Calculated properties

As measured, KHg2 (Imma) has a = 5.16, b = 8.1, c = 8.77 Å (diffraction, on the paper's own axes). At the r2SCAN meta-GGA level, KHg2 in Imma shows a lattice parameter along the a axis of 5.197 angstrom, a lattice parameter b of 7.949 angstrom and a c-axis lattice parameter of 9.158 angstrom.
At the DFT (PBEsol) level, AsGa2InP2 in P3m1 shows a lattice parameter along the a axis of 4.000 angstrom and a c-axis lattice parameter of 9.825 angstrom.
At the DFT (PBEsol) level, the point defect Zn_Cu in CsCuO2 in Cmcm (Zn doping level: 25%) shows a lattice parameter along the a axis of 5.210 angstrom, a lattice parameter b of 12.10 angstrom, a c-axis lattice parameter of 5.521 angstrom, an average of the 4 shortest interatomic distances from the doping site of 1.904 angstrom and a relative change in volume per atom of 1.296 %.
At the DFT (PBE) level, S2Se2TeZn5 in I-4m2 shows a lattice parameter along the a axis of 4.050 angstrom, a c-axis lattice parameter of 28.38 angstrom, a density of 4.828 g/cm3, an average nearest-neighbor distance ⟨d_NN⟩ of 2.453 angstrom and a minimum interatomic distance of 2.395 angstrom.
At the DFT (PBEsol) level, the point defect B_Si in alpha-quartz silicon(IV) oxide in P3121 (substitution level 1/9) shows a lattice parameter along the a axis of 4.875 angstrom, a c-axis lattice parameter of 5.370 angstrom, an average of the 4 shortest interatomic distances from the doping site of 1.465 angstrom and a relative change in volume per atom of -3.727 %.
According to DFT (PBE), Mg (elemental magnesium) in R-3m has a lattice parameter along the a axis of 3.184 angstrom and a c-axis lattice parameter of 23.50 angstrom.
As measured, CuSe2 (Pa-3) has a = 6.123 Å (pyrite, synthesized under high pressure). According to DFT (PBEsol), CuSe2 (copper diselenide) in Pa-3 has a lattice parameter along the a axis of 6.048 angstrom.
At the DFT (PBE) level, Co3FeS8 in R-3 shows a lattice parameter along the a axis of 7.747 angstrom and a c-axis lattice parameter of 9.493 angstrom.
At the DFT-LDA level, the point defect In_Ge (site 1 of 2) in Ge2MgO6Zn in R3 (substitution level 1/8) shows a lattice parameter along the a axis of 4.978 angstrom, a c-axis lattice parameter of 13.65 angstrom, an average of the 6 shortest interatomic distances from the doping site of 2.099 angstrom and a relative change in volume per atom of 2.109 %.
According to DFT (PBEsol), the point defect Si_Ga (site 4 of 7) in AlAs5Ga7P3 in Pm (Si doping level: 14.3%) has a lattice parameter along the a axis of 6.799 angstrom, a lattice parameter b of 3.976 angstrom, a c-axis lattice parameter of 13.01 angstrom, an average of the 4 shortest interatomic distances from the doping site of 2.398 angstrom and a relative change in volume per atom of -0.191 %.
At the DFT (PBEsol) level, As2MoNb in P-3m1 shows a lattice parameter along the a axis of 6.655 angstrom and a c-axis lattice parameter of 6.850 angstrom.
At the DFT (PBEsol) level, Mn substituting for Zn in Zn2SSe in P-4m2 (12.5% Mn) shows a lattice parameter along the a axis of 3.896 angstrom, a c-axis lattice parameter of 5.507 angstrom, an average of the 4 shortest interatomic distances from the doping site of 2.414 angstrom and a relative change in volume per atom of 0.898 %.